In experiments on LiNbO2 (P63/mmc), the volume is 9.66 Å³/atom (diffraction).
Q: What does DFT-r2SCAN give for layered LiNbO2?
A: The cell volume per atom is 9.5 A^3/atom.

Q: What does HSE06+D3 give for 1T-PtS2?
A: The calculated minimum direct energy gap is 1.697 eV.

Task: estimate the MACE-MPA-0 (machine-learned potential) result for Sr4In3AuN4 in I4mm (-1.5% biaxial strain in the (001) plane).
Answer: E_strained − E_unstrained 3.130 meV/atom and average in-plane normal stress (+ tensile, − compressive) -1.666 GPa

Q: What does HLE16 give for rhombohedral Al4As4HgS in #160?
A: The hole effective mass (harmonic mean over directions) is 0.309 m_e.

Q: What does DFT-HSE06 give for WSbBi in C2/m?
A: The D(E) averaged from about 0.2 eV below to about 0.2 eV above EF is 0.354 states/eV per atom.

Task: estimate the WC result for a 2D slab of BiIO.
Answer: average electron effective mass 0.18 m_e

Q: What does DFT-HSE06 give for rhombohedral La2O6PbZr in #146?
A: The crystallographic density Dx is 6.826 g/cm3, the nearest-neighbor distance averaged over all atoms is 2.198 angstrom, the lattice parameter a is 6.020 angstrom, the unit cell dimension c is 15.63 angstrom and the average of the 6 shortest interatomic distances from the Zr site is 2.122 angstrom.

Q: What does PET-OMat-S (machine-learned potential) give for trigonal CGe5HfSi5 in #156?
A: The cell volume per atom is 20.5 A^3/atom.

Task: estimate the DFT-r2SCAN result for trigonal Ag4Au3In3Zn2 in #156.
Answer: D(E) averaged from about 0.4 eV below to about 0.4 eV above EF 0.263 states/eV per atom

Task: estimate the vdW-DF3-opt1 result for tetragonal Au4Ti in #87 (ε_[110] = +3%, uniaxial).
Answer: D(E) averaged from about 0.2 eV below to about 0.2 eV above EF 0.611 states/eV per atom

Q: What does DFT-r2SCAN give for NbIrCo2 in Amm2 (-1% uniaxial strain along [010])?
A: The cell volume per atom is 12.9 A^3/atom.

Q: What does MACE-MPA-0 (machine-learned potential) give for orthorhombic B4C2Cu3RhY2 in #21?
A: The formation energy from the elements is -0.43 eV atom⁻¹.

Q: What does HSE12 give for trigonal CaHfN2O8 in #147?
A: The calculated minimum direct energy gap is 6.104 eV.

Q: What does DFT-HSE06 give for BaInVF6 in P3m1 (spins parallel)?
A: The magnetization M is 0.22 μ_B/atom.

Q: What does AK13 give for monoclinic Ca2MgO6W in #14?
A: The median photon energy of the optical transitions is 8.656 eV.

Experiment gives BeTe (F-43m) a band gap of 2.8 eV (indirect).
Q: What does DFT-HSE06 give for BeTe in F-43m?
A: The calculated energy band gap is 2.66 eV.